{"compound": "Hf2N", "space_group": "Pnnm", "system": "(010) surface, 5.4 Å film", "method": "DFT (PBEsol)", "surface energy [J/m²]": 2.70}
{"compound": "AuMg2Pt5", "space_group": "Pbam", "system": "neutral V_{Pt} (site 2 of 3), pure-element reservoirs, 32-atom supercell", "method": "DFT (PBEsol)", "defect formation energy [eV]": 1.64}
{"compound": "ordered Hf0.5Ti0.5SSe", "space_group": "P2/m", "system": "sheet, 2 ML", "method": "r²SCAN+D3(BJ)", "electron affinity [eV]": 5.63}
{"compound": "Cu3LaO4", "space_group": "Pm-3n", "system": "Fe_{Cu}, substitution level 1/12", "method": "DFT (r2SCAN)", "remark": "doubtful", "substitution energy [eV]": -1.31}
{"compound": "HfTe2", "space_group": "P63mc", "system": "Sc substituting for Hf, 1 in 8", "method": "DFT-LDA", "density of states within about 0.4 eV of the Fermi level [states/eV per atom]": 0.242}
{"compound": "Li14MnCuO9", "space_group": "P3", "system": "neutral Li vacancy (site 4 of 6), 25-atom cell", "method": "DFT (PBEsol)", "remark": "doubtful: the result may have an error that comes from the set-up or the analysis", "mean outward shift of the defect site's first shell of neighbours [Å]": -0.112}
{"compound": "AsCo2Sc5", "space_group": "Fmmm", "method": "vdW-DF3-opt2", "density of states within about 0.4 eV of the Fermi level [states/eV per atom]": 1.048}
{"compound": "Ge2IrTi2", "space_group": "P4/mnc", "method": "HSE03", "calculated band gap [eV]": 0.00}
{"compound": "AsBiLa4PTe", "space_group": "P2/m", "method": "DFT (PBEsol)", "volume [Å³ per atom]": 30.6}
{"compound": "D024 Pt3Ti", "system": "Cd_{Ti} (site 2 of 2), substitution level 1/8", "method": "DFT (r2SCAN)", "density of states within about 0.4 eV of the Fermi level [states/eV per atom]": 0.457}
{"compound": "Al2Ca2Se5", "space_group": "P-3m1", "system": "In_{Al}, substitution level 1/8", "method": "r²SCAN+D4", "calculated widest gap near the Fermi level [eV]": 1.155, "calculated gap between filled and empty levels [eV]": 1.155}
{"compound": "Br2IOV", "space_group": "C2/m", "method": "HSE06+D3(BJ)", "calculated band gap [eV]": 1.10}
{"compound": "Ti3SiC", "space_group": "Pnma", "system": "(001) surface, 17.6 Å film", "method": "DFT (PBEsol)", "surface energy [J/m²]": 2.57}
{"compound": "Cl6NbRb", "space_group": "R-3", "method": "hybrid DFT (HSE06)", "calculated band gap [eV]": 3.43}
{"compound": "Ca2FeGe3Ir4", "space_group": "P-4m2", "system": "neutral Ca_{i}, pure-element reservoirs, 30-atom supercell", "method": "DFT (PBEsol)", "remark": "not the ground state", "defect formation energy [eV]": 2.52}
{"compound": "NbPtSi", "space_group": "Pnma", "lab value": "volume 15.00 Å³/atom (diffraction)", "method": "DFT (r2SCAN)", "volume [Å³ per atom]": 15.2}
{"compound": "NiRuSc2", "space_group": "P4/mmm", "method": "DFT-LDA", "remark": "doubtful: it includes the strain energy of another functional's geometry", "energy of formation [eV per atom]": -0.57}
{"compound": "CGe5Si2", "space_group": "Cmm2", "method": "DFT-LDA", "remark": "doubtful", "density of states within about 0.4 eV of the Fermi level [states/eV per atom]": 0.105}
{"compound": "GeSi2", "space_group": "P6_3/mmc", "system": "neutral V_{Si} (next to 4 Si), periodic cell with 36 atoms", "method": "hybrid DFT (HSE06)", "remark": "doubtful: the moment doesn't fit the electron count, so bands are partly filled on this k-mesh", "net spin moment of the cell [μB]": 1, "largest spin moment on one atom [μB]": 0.114}
{"compound": "LiRuF6", "space_group": "P312", "method": "DFT (r2SCAN)", "largest spin moment on one atom [μB]": 2.175}
{"compound": "Pb5HgTe6", "space_group": "C2/m", "system": "neutral Te vacancy (site 2 of 2), 36-atom cell, from the pure elements", "method": "hybrid DFT (HSE06)", "remark": "doubtful: it includes the strain energy of another functional's geometry", "defect formation energy [eV]": 1.69}
{"compound": "CdCl2O2Pb2", "space_group": "C2/m", "system": "sheet, layer count 1", "method": "rev-vdW-DF2", "ionization potential [eV]": 6.15}
{"compound": "MoPt", "space_group": "P4/mmm", "method": "MEAM (force field)", "remark": "doubtful: it relaxed to a cell whose proportions differ from the given one's by over 8%", "volume [Å³ per atom]": 14.8}
{"compound": "stannite Cu2ZnSiTe4", "space_group": "I-42m", "system": "Sb substituting for Te, 1 in 16", "method": "DFT (PBEsol)", "remark": "doubtful", "substitution energy [eV]": 0.72}
{"compound": "Ca5Mg", "space_group": "P4/mmm", "system": "(110) face, film thickness 8.4 Å", "method": "DFT (PBEsol)", "surface energy [J/m²]": 0.54}
{"compound": "IrMg2Zn2", "space_group": "C2/c", "system": "Au_{Zn}, substitution level 1/12", "method": "hybrid DFT (HSE06)", "remark": "doubtful: it includes the strain energy of another functional's geometry", "substitution energy [eV]": -0.30}
{"compound": "Ca4Mg", "space_group": "I4/m", "system": "(110) surface, 6.8 Å film", "method": "DFT (r2SCAN)", "surface energy [J/m²]": 0.53}
{"compound": "AgHS", "space_group": "Ama2", "method": "hybrid DFT (HSE06)", "remark": "doubtful: it relaxed to a cell whose proportions differ from the given one's by over 8%", "calculated widest gap near the Fermi level [eV]": 1.902, "calculated gap between filled and empty levels [eV]": 1.902}
{"compound": "Sc4BiSb2", "space_group": "I-42d", "system": "neutral Sc interstitial, 28-atom cell", "method": "DFT (PBEsol)", "density of states within about 0.4 eV of the Fermi level [states/eV per atom]": 0.958}
{"compound": "Ca2CuPd2", "space_group": "Immm", "method": "PET-OMAD-S (machine-learned potential)", "lowest optical phonon at the zone centre (negative if imaginary) [cm⁻¹]": 81.33}
{"compound": "Pb6STe5", "space_group": "P-1", "system": "Sb_{Pb} (next to 1 S and 5 Te), substitution level 1/12", "method": "hybrid DFT (HSE06)", "remark": "doubtful: it includes the strain energy of another functional's geometry", "substitution energy [eV]": 1.52}
{"compound": "Ce4CuPt3In2", "space_group": "Amm2", "method": "PET-OMat-S (machine-learned potential)", "energy of formation [eV per atom]": -0.84}